We ran PBEsol on a neutral vacant chromium site (Va_Cr) in CrBO₄ [I4̄, tetragonal] (30-atom cell) and found that its mean outward NN displacement Δr around the defect is -0.040 Å and its maximum host-atom displacement Δr_max is 1.128 Å.

We ran HSE06 on a (111) slab of Pd₆Zn₂B (about 9 Å thick (on the ordered crystal's own axes), with Pt for the outermost Pd) and found that its calculated Eg is 0.0 eV.

We ran r²SCAN on PdNi2 [Immm] and found that its near-Fermi-level density of states (DOS, window half-width ≈ 0.2 eV) is 1.266 states/eV per atom, its ⟨vF⟩ is 2.920 10⁵ m/s, its spin polarisation in the vicinity of the Fermi level is -79.37 % and its highest spin moment of any atom is 0.839 Bohr magnetons.

When CoSnF6 (R-3) is measured, a = 5.211, c = 13.933 Å (diffraction). When CoSnF₆ [R3̄, rhombohedral] is calculated with PBEsol, the a-axis lattice constant is 5.231 Å, the cell length c is 13.77 Å, the ρ is 4.452 g/cm³, the mean NN distance is 1.992 Å and the shortest nearest-neighbor distance is 1.989 Å.